Calculated properties

* Sc₃CoAl₃Ga₂ (P6̄2m): r2SCAN+rVV10 heat of formation -0.69 eV per atom
* RbNa₅H₆ (P6̄2m): r²SCAN highest zone-center phonon frequency of the computed cell 1003 cm⁻¹
* ScTl₂InCl₆ (R3), ε_[11̄00] = -1.5%, uniaxial: GGA-PBEsol mean atomic volume 30.5 Å^3/atom
* Nb₂In (I4/mmm): HSE compression modulus 144 GPa
* normal spinel MgAl₂O₄, -4.5% strain along [111], no Poisson relaxation: WC theoretical E_gap 5.43 eV
* ilmenite-type MnGeO₃ (R3̄): HSE mean atomic volume 10.4 Å^3/atom; vs measured: MnGeO3 (Pbca): volume = 12.07 Å³/atom (diffraction)
* Sr₃S₂Se (P3̄m1): B3LYP theoretical lowest direct band-gap energy E_dir 4.203 eV
* Li₂HfCl₆ (R3̄): LDA (remark: doubtful) electron effective mass 2.47 m_0
* gamma′-Ni₃Al (Pm3̄m), ε_[001] = -1%, uniaxial: revTPSS magnetic moment per atom 0.20 Bohr magnetons per atom; vs measured: unstrained Ni3Al (L12, Pm-3m): saturation moment per atom = 0.0575 μB
* BeMgZn₂S₄ (P4̄2m), -1.5% (100) biaxial strain: r²SCAN εs 7.8
* Al₅N₂P₃ (Imm2), in the unit cell of Al₅N₂As₃: r²SCAN lowest zone-centre optic mode frequency (negative when imaginary) 134.7 cm⁻¹
* YPtInAl4 (P4/mmm): SevenNet-l3i5 (machine-learned potential) (remark: without LO-TO splitting) highest Γ-point phonon frequency 321 cm⁻¹
* Co₂NiAl₃ (P4/mmm), in the unit cell of Co₂PtAl₃: MACE-MPA-0 (machine-learned potential) (remark: doubtful: it relaxed to a cell whose proportions differ from the given one's by over 8%; without LO-TO splitting) highest Γ-point phonon frequency 288 cm⁻¹
* Ti₃Au₂NiGaAl₂ (Amm2): r2SCAN+rVV10 heat of formation -0.54 eV per atom
* Sc₃ZnAl₂ (P4/mmm), -3% (110) biaxial strain: MACE-MPA-0 (machine-learned potential) (remark: without LO-TO splitting) highest Γ-point phonon frequency 313 cm⁻¹
* CaRh₃Sn₂ (P6mm): HSE mean atomic volume 19.8 Å^3/atom